Simulation summary

[r2SCAN meta-GGA] tetragonal CsAuI3 perovskite (I4/mmm, tetragonal): unit cell dimension a = 8.355 Å, lattice parameter c = 12.265 Å [measured: a = 8.284, c = 12.092 Å (297 K, diffraction)]
[LAK] AlB2-type zirconium boride: unit cell dimension a = 3.184 Å, lattice parameter c = 3.576 Å [measured: a = 3.18, c = 3.54 Å (C32)]
[HSE06 hybrid DFT] zircon-type yttrium orthoarsenate (I4_1/amd, tetragonal): unit cell dimension a = 7.068 Å, lattice parameter c = 6.287 Å [measured: a = 7.039, c = 6.272 Å (chernovite, single crystal)]
[HSE06 hybrid DFT] potassium tetrahydridoborate (P4_2/nmc, tetragonal): unit cell dimension a = 4.723 Å, lattice parameter c = 6.626 Å [measured: a = 4.684, c = 6.571 Å (low-temperature tetragonal, below 197 K)]
[DFT-LDA] gray arsenic (R-3m, rhombohedral): unit cell dimension a = 3.759 Å, lattice parameter c = 10.012 Å [measured: a = 3.76, c = 10.555 Å (powder, 298 K)]
[r2SCAN+D3] rutile nickelous fluoride (P4_2/mnm, tetragonal): unit cell dimension a = 4.636 Å, lattice parameter c = 3.057 Å [measured: a = 4.65, c = 3.08 Å (rutile)]
[revPBE] antimony sesquioxide (Fd-3m, cubic): unit cell dimension a = 12.696 Å [measured: a = 11.16 Å (D6_1 (cubic), diffraction)]
[RPBE] tetragonal Heusler Rh2FeSn: unit cell dimension a = 4.187 Å, lattice parameter c = 7.121 Å [measured: a = 4.15, c = 6.912 Å (tetragonally distorted Heusler, 293 K)]